DFT (r2SCAN) gives NbCuF6 in C2/m a magnetization M of 0.00 μB/atom.
Our DFT code (PBEsol) gives HfO2: polar orthorhombic HfO2 with 1 Si added, and 1 Hf and 2 O removed, in charge state +2, structure cf2124 an energy difference ΔE with respect to the starting configuration of 0.81 eV.
r2SCAN+rVV10 predicts that BeCsBN2 in Cm has a D_calc of 4.20 g/cm3 and an atomisation energy per atom of 5.17 eV per atom.
DFT (r2SCAN) predicts that BiPbPdAc in P4/nmm has a volume of 29.3 Å^3/atom.
DFT (r2SCAN) gives NiAsP in Pbca a ΔE_f of -0.35 eV per atom.
DFT (r2SCAN) gives rhombohedral boron monosulfide a B_0 of 45 GPa. In experiments on it, the bulk modulus is 42.2 GPa (rhombohedral r-BS, powder, 300 K, synchrotron X-ray diffraction in diamond anvil cell).
DFT (r2SCAN) predicts that NbZrN2 in R-3m has a volume of 11.4 Å^3/atom.
r2SCAN+rVV10 gives Sn2TeO7 in C2221 a volume of 11.6 Å^3/atom.
r2SCAN+rVV10 gives rock-salt LaP in Fm-3m a magnetization M of 0.00 μB/atom.
r2SCAN+rVV10 predicts that the (0001) surface plane of NaC3 in P6_3/mmc has a work function of 3.28 eV.
r2SCAN+rVV10 gives Re3IrLi4O8F16 in Pmm2 a D_calc of 5.32 g/cm3, a signed distance to the hull of all other phases (positive above) of 16 meV atom⁻¹ and an atomisation energy per atom of 4.56 eV per atom.
VASP (PBE, one k-point) gives Te–Al in Si (thickness 7 µm, doping 3E15 cm-3) an E − E_VBM of the first defect level of 0.834 eV, an energy distance from the last level up to the conduction band of 0.321 eV and a log10(J_dark) of -19.6 A/cm².
DFT (r2SCAN) predicts that NiPrAs2 in P4/nmm has a D_calc of 7.30 g/cm3 and a total DOS at the Fermi energy of 0.801 per eV per atom.
VASP (PBEsol with hybrid band edges) predicts that a crystal of CuI grown at anion share 1 and a temperature of 300 °C, with sulfur doping of 10^15.1 per cm³ has a log₁₀ of the hole density in cm⁻³ of 19.34, a log10(compensating charge concentration [cm^-3]) of 17.4, a common logarithm of the solubility per cubic centimeter of 18.73 and a dopant supersaturation of -0.221 eV.
HSE06+D3 gives Hg5Bi2Si4F36 in R-3 a magnetization M of 0.00 μB/atom.
DFT (r2SCAN) predicts that TaAlN2 in P6_3/mmc has a ΔE_f of -1.38 eV per atom.
r2SCAN+rVV10 predicts that β-Li3PO4 in Pmn21 has a magnetization M of 0.00 μB/atom.
DFT (r2SCAN) gives the (11-20) surface plane of Mo6TlS8 in R-3 a work function of 5.12 eV.
r2SCAN+rVV10, against HSE06's band edges predicts that As incorporated on the Se sublattice (As_Se) in Al2TeSe2 in I4_1md has a donor ionization energy of 2.84 eV, a dopant's acceptor transition level relative to the VBM of 0.87 eV and a deepest defect level measured from the nearest band edge of 0.87 eV.
r2SCAN+D4 predicts that Ag2ZnI4 in Fddd has a volume of 35.2 Å^3/atom.
DFT (r2SCAN) gives WON in P21/c a calculated minimum direct band gap of 0.82 eV.
hybrid DFT (HSE06) predicts that Be2Ca3F10 in P-1 has a calculated E_g of 9.23 eV.
DFT (r2SCAN) predicts that the (001) surface of Ti3Ge3Sb2S in P21/m has a work function of 4.99 eV.
DFT (r2SCAN) gives bismuth oxysulfide in Pnnm a ΔE_f of -1.04 eV per atom.
DFT-PBE gives CsRh2Pb2 in I4/mmm a calculated E_g of 0.00 eV.
r2SCAN+rVV10 predicts that CdPbI4 in C2/m has a ΔE_f of -0.71 eV per atom.
r2SCAN+rVV10 gives AlYF6 in R-3 a volume of 13.2 Å^3/atom.
r2SCAN+rVV10 gives BaSe2 in C2/c a ΔE_f of -1.63 eV per atom.
DFT (LDA) gives IrB3S3 in Cm (compare: mixture) a DFT-LDA atomic volume of 11.69 Å^3/atom and a formation energy in the local density approximation of -0.398 eV per atom.
DFT (r2SCAN) predicts that Ga11As9Te2 in P3m1 has a volume of 24.1 Å^3/atom.
DFT (r2SCAN) predicts that CaRa2F6 in P-3 has a ΔE_f of -4.10 eV per atom.
DFT-PBE predicts that SrPtGe in Pnma has a magnetization M of 0.00 μB/atom.